Calculations on calcite (CaCO3) (biaxially strained by +1.6% in the (0001) plane) with r2SCAN+D4 yield a volume of 12.4 Å³/atom. When unstrained CaCO3 (R-3c) is measured, the volume is 12.27 Å³/atom (diffraction).
With MACE-MPA-0 (machine-learned potential), we obtain for orthorhombic KScTi2O6 (Amm2) a volume of 12.3 Å³/atom.
Calculations on tetragonal In5Bi3 (I4/mcm) (uniaxial strain ∥ [110]: -2%) with LDA yield a volume of 26.9 Å³/atom.
Calculations on cubic PbTiO3 (Pmmm prior to relaxation) with LDA yield a volume of 11.7 Å³/atom. When PbTiO3 (P4mm) is measured, the volume is 12.67 Å³/atom (158 K, diffraction).
Calculations on monoclinic CuCrHfSe4 (P2/m) (uniaxial strain ∥ [001]: +2%) with PBEsol yield a volume of 19.6 Å³/atom.
Calculations on orthorhombic MgZnO2 (Pmma) (biaxially strained by -1% in the (100) plane) with PBE+D3(BJ) yield a volume of 11.2 Å³/atom.
Calculations on hexagonal La2O2S with PBEsol yield a volume of 19.2 Å³/atom. Experiment gives La2O2S (P-3m1) a volume of 19.70 Å³/atom (diffraction).
Calculations on rhombohedral GeS (R3m) with PET-OMat-S (machine-learned potential) yield a volume of 21.1 Å³/atom. Experiment gives GeS (Pnma) a volume of 20.54 Å³/atom (diffraction).